{"compound": "FePt", "space_group": "R-3m", "observed": "FePt (P4/mmm): net moment 1.7 μB/atom", "method": "AM05", "net moment [μB per atom]": 1.58}
{"compound": "Au₂Ni₂RhB₂", "space_group": "Pbam", "method": "PBE", "net moment [μB per atom]": 0.00}
{"compound": "Co₂OS", "space_group": "P3m1", "method": "PBEsol", "net moment [μB per atom]": 0.45}
{"compound": "Fe₂LiNaF₆", "space_group": "Amm2", "system": "spins ferromagnetic", "method": "LDA+U", "net moment [μB per atom]": 0.80}
{"compound": "VZrTi2N4", "space_group": "C2/m", "method": "r²SCAN+D3(BJ)", "net moment [μB per atom]": 0.18}
{"compound": "Fe₂PBr", "space_group": "R-3m", "method": "revTPSS", "net moment [μB per atom]": 0.49}
{"compound": "Mn₂Ca₃O₈", "space_group": "R-3m", "method": "SCAN", "net moment [μB per atom]": 0.31}
{"compound": "TiCoRbF₇", "space_group": "Cmcm", "method": "PBE+U", "net moment [μB per atom]": 0.30}